Simulation summary

compound & space group & system & theory & remark & result & experimental value \\
\hline
orthorhombic barium ferrate & Pnma, #62 & compare: mixture & RPBE & - & GGA-RPBE atomic volume 16.88 Å^3/atom; RPBE formation energy -1.676 eV/atom; largest atomic magnetic moment calculated with the RPBE functional 1.18 Bohr magnetons & volume 15.08 Å³/atom (diffraction) \\
CaZn(CO3)2 & Pmna & - & PBE0 & - & formation energy per atom -1.93 eV/atom & - \\
monoclinic Ba2Pt(OH)2S2 & C2/m, #12 & - & hybrid DFT (HSE06) & - & calculated energy gap 2.43 eV & - \\
Zr7Sn16TcO48 & P-31m & - & DFT (r2SCAN) & the magnetic order is undecided & largest atomic magnetic moment 1.82 Bohr magnetons; magnetization 0.04 T; energy advantage of parallel spin alignment over the best alternative arrangement 0.0 meV per magnetic atom & - \\
cubic CsPaO3 & Fd-3m, #227 & - & DFT (r2SCAN) & - & formation energy per atom -3.30 eV/atom & - \\
orthorhombic WCoP & Pnma, #62 & (112) face, spin polarisation off & r²SCAN+rVV10 & - & work function 4.92 eV & - \\
triclinic Ni2In2O7 & P-1, #2 & - & DFT (r2SCAN) & - & shear elastic modulus 40 GPa; tensile modulus 108 GPa & - \\
triclinic nickel metavanadate & - & - & DFT (r2SCAN) & - & bulk modulus B_0 113 GPa & - \\
monoclinic La4Y2O9 & C2/m, #12 & - & DFT (r2SCAN) & - & ρ_calc 6.10 g/cm3; signed distance to the hull of all other phases (positive above) 20 meV atom⁻¹; cohesive energy per atom 7.03 eV/atom & - \\
tetragonal MnGaN2 & I-42d, #122 & - & hybrid DFT (HSE06) & - & calculated energy gap 0.43 eV & - \\
monoclinic PtCO3 & P2_1/m, #11 & - & HSE06+D3 & - & calculated smallest direct band-gap energy E_g,dir 2.25 eV; calculated band gap with SOC 2.20 eV; ρ_calc 6.98 g/cm3; signed distance to the hull of all other phases (positive above) 161 meV atom⁻¹ & - \\
triclinic CsSc17Hf5Se24S12 & P1, #1 & - & r²SCAN+rVV10 & - & bulk modulus B_0 51 GPa & - \\
orthorhombic InAs3O9 & Pna2_1, #33 & - & DFT (r2SCAN) & - & shear elastic modulus 20 GPa; tensile modulus 50 GPa & - \\
PtSbSe2S2 & P3m1 & - & r²SCAN+rVV10 & - & ρ_calc 6.63 g/cm3; cohesive energy per atom 3.69 eV/atom; N(E_F) 0.38 per eV per atom & - \\
cubic Mn8Fe3H22 & P-43m, #215 & - & DFT (r2SCAN) & - & formation energy per atom -0.05 eV/atom & - \\
Y3W2SbO12 & Pc & - & DD-r²SCANH with spin-orbit coupling & - & calculated energy gap 3.33 eV & - \\
orthorhombic AgAlSeS & I2_12_12_1, #24 & - & hybrid DFT (HSE06) & - & calculated energy gap 2.71 eV & - \\
Al2Si2O7 & P21/c & - & hybrid DFT (HSE06) & - & calculated energy gap 7.08 eV & - \\
NaAlHfO4 & Pnma & start: r²SCAN & G0W0 from r²SCAN & - & G0W0-corrected r2SCAN minimum direct band gap 7.12 eV; energy difference between the lowest direct and fundamental quasiparticle gaps (G₀W₀, r²SCAN starting point) 0.07 eV & - \\
rhombohedral YIn7O12 & R3, #146 & - & DFT (r2SCAN) & - & bulk modulus B_0 171 GPa & - \\
Ag3Br4 & R-3m & (0001) surface & r²SCAN+rVV10 & - & work function 6.94 eV & - \\
La4Ir9B2 & P-3m1 & (0001) surface & r²SCAN+rVV10 & - & surface formation energy 2.07 J/m^2 & - \\
tetragonal Zn2SeS & P-4m2, #115 & - & hybrid DFT (HSE06) & - & calculated smallest direct band-gap energy E_g,dir 2.68 eV; calculated band gap with SOC 2.58 eV; ρ_calc 4.67 g/cm3; signed distance to the hull of all other phases (positive above) 11 meV atom⁻¹ & - \\
orthorhombic HfNiAl & Imma, #74 & - & DFT (r2SCAN) & - & formation energy per atom -0.58 eV/atom & - \\
orthorhombic Zr2SnO5 & Pca2_1, #29 & - & hybrid DFT (HSE06) & - & formation energy per atom -2.97 eV/atom & - \\
MgZn2Al2Te6 & C2 & - & r²SCAN+rVV10 & - & mean atomic volume 30.6 Å^3/atom & - \\
hexagonal CsTaW8Se6S12 & P6_3/mmc, #194 & - & r²SCAN+rVV10 & - & mean atomic volume 25.8 Å^3/atom & - \\
monoclinic MgV2Si21O48 & C2, #5 & - & r²SCAN+rVV10 & - & magnetic moment 0.00 Bohr magnetons per atom & - \\
Ba5(AsO4)3F apatite & - & - & derived from a search for surface states (r²SCAN) & - & fraction of the bulk semilocal band gap retained at the surface 96 % & - \\
chalcopyrite magnesium germanium arsenide & - & - & r²SCAN+rVV10 & - & bulk modulus B_0 61 GPa & - \\
triclinic Cu19O20 & P-1, #2 & - & r²SCAN+U+rVV10 & - & mean atomic volume 10.4 Å^3/atom & - \\
triclinic Cu16Se3S5 & P1, #1 & - & DFT (r2SCAN) & - & ρ_calc 6.22 g/cm3; signed distance to the hull of all other phases (positive above) 36 meV atom⁻¹; cohesive energy per atom 3.69 eV/atom & - \\